## Al3O14SbSi2Sr3 (P321)
CHGNet 0.3.0+D3(BJ) (machine-learned potential) results
C44: 46.34 GPa
Poisson's ratio (Voigt–Reuss–Hill average): 0.320
polycrystalline longitudinal sound velocity: 6.078 km/s
polycrystalline shear wave velocity: 3.129 km/s
Debye temperature (elastic): 446.1 K

## C2CrSc (P4/nmm)
PET-OMat-S (machine-learned potential) results
C44: 56.85 GPa
Poisson's ratio (Voigt–Reuss–Hill average): 0.326
polycrystalline longitudinal sound velocity: 7.916 km/s
polycrystalline shear wave velocity: 4.019 km/s
Debye temperature (elastic): 612.0 K

## Co2HfMg (Fm-3m)
GGA-PBEsol results
C44: 86.13 GPa
Poisson's ratio (Voigt–Reuss–Hill average): 0.273
polycrystalline longitudinal sound velocity: 5.221 km/s
polycrystalline shear wave velocity: 2.917 km/s
Debye temperature (elastic): 402.8 K

## epsilon-Fe
SevenNet-0 (machine-learned potential) results
C44: 93.35 GPa
Poisson's ratio (Voigt–Reuss–Hill average): 0.322
polycrystalline longitudinal sound velocity: 5.410 km/s
polycrystalline shear wave velocity: 2.774 km/s
Debye temperature (elastic): 425.8 K
experiment: Fe (Im-3m): Poisson's ratio = 0.293 (293 K), longitudinal speed of sound = 5950 m/s (polycrystal, electrolytic), transverse speed of sound = 3.25 km/s (298 K, isotropic average from elastic moduli); Fe (α, Im-3m): Debye temperature = 470 K

## rock-salt HfN (Fm-3m)
r²SCAN results
C44: 130.4 GPa
Poisson's ratio (Voigt–Reuss–Hill average): 0.255
polycrystalline longitudinal sound velocity: 6.109 km/s
polycrystalline shear wave velocity: 3.502 km/s
Debye temperature (elastic): 513.5 K
experiment: C44 = 150 GPa (295 K, neutron scattering), Poisson's ratio = 0.25 (cubic), Debye temperature = 421 K (calorimetric)

## N5OTa6 (I4/mmm)
SevenNet-0 (machine-learned potential) results
C44: 77.65 GPa
Poisson's ratio (Voigt–Reuss–Hill average): 0.340
polycrystalline longitudinal sound velocity: 5.578 km/s
polycrystalline shear wave velocity: 2.745 km/s
Debye temperature (elastic): 392.6 K

## Ge2TeSe (P4/mmm)
rev-vdW-DF2 results
C44: 26.50 GPa
Poisson's ratio (Voigt–Reuss–Hill average): 0.186
polycrystalline longitudinal sound velocity: 4.332 km/s
polycrystalline shear wave velocity: 2.690 km/s
Debye temperature (elastic): 303.0 K

## ordered In0.2Ga0.8P0.8Sb0.2 (R3m)
PET-OMAD-S (machine-learned potential) results
C44: 20.50 GPa
Poisson's ratio (Voigt–Reuss–Hill average): 0.309
estimated Vickers hardness (empirical correlation): 4.466 GPa
polycrystalline longitudinal sound velocity: 4.779 km/s
polycrystalline shear wave velocity: 2.514 km/s
Debye temperature (elastic): 295.6 K

## Au2Mg (P63/mmc)
SevenNet-l3i5 (machine-learned potential) results
C44: 4.58 GPa
Poisson's ratio (Voigt–Reuss–Hill average): 0.449
polycrystalline longitudinal sound velocity: 2.895 km/s
polycrystalline shear wave velocity: 0.878 km/s
Debye temperature (elastic): 113.8 K

## N8Y5Zr3 (R-3m)
PET-MAD-S 1.6 (machine-learned potential) results
C44: 145.6 GPa
Poisson's ratio (Voigt–Reuss–Hill average): 0.184
polycrystalline longitudinal sound velocity: 7.564 km/s
polycrystalline shear wave velocity: 4.709 km/s
Debye temperature (elastic): 647.3 K

## PdV (P4/mmm)
PET-OMat-S (machine-learned potential) results
C44: 113.7 GPa
highest zone-center phonon frequency of the computed cell: 232.6 cm-1
Poisson's ratio (Voigt–Reuss–Hill average): 0.283
polycrystalline longitudinal sound velocity: 5.771 km/s
polycrystalline shear wave velocity: 3.173 km/s
Debye temperature (elastic): 435.1 K

## L10 VIr (P4/mmm)
MACE-MPA-0 (machine-learned potential) results
C44: 111.5 GPa
Poisson's ratio (Voigt–Reuss–Hill average): 0.306
polycrystalline longitudinal sound velocity: 5.348 km/s
polycrystalline shear wave velocity: 2.828 km/s
Debye temperature (elastic): 392.2 K

## K2NbS4V (P-6m2)
SevenNet-l3i5 (machine-learned potential) results
C44: 25.78 GPa
Poisson's ratio (Voigt–Reuss–Hill average): 0.266
polycrystalline longitudinal sound velocity: 5.264 km/s
polycrystalline shear wave velocity: 2.971 km/s
Debye temperature (elastic): 362.2 K

## CeTi2B2 (I4/mmm)
MACE-MPA-0 (machine-learned potential) results
C44: 67.97 GPa
Poisson's ratio (Voigt–Reuss–Hill average): 0.330

## ordered In0.25Al0.75Sb0.75As0.25 (P3m1)
MACE-MPA-0 (machine-learned potential) results
C44: 20.32 GPa
Poisson's ratio (Voigt–Reuss–Hill average): 0.300
estimated Vickers hardness (empirical correlation): 3.426 GPa
polycrystalline longitudinal sound velocity: 4.223 km/s
polycrystalline shear wave velocity: 2.256 km/s
Debye temperature (elastic): 242.5 K

## AsGa6NP4 (P3m1)
MACE-MPA-0 (machine-learned potential) results
C44: 33.22 GPa
Poisson's ratio (Voigt–Reuss–Hill average): 0.303
estimated Vickers hardness (empirical correlation): 5.274 GPa
polycrystalline longitudinal sound velocity: 5.298 km/s
polycrystalline shear wave velocity: 2.818 km/s
Debye temperature (elastic): 346.2 K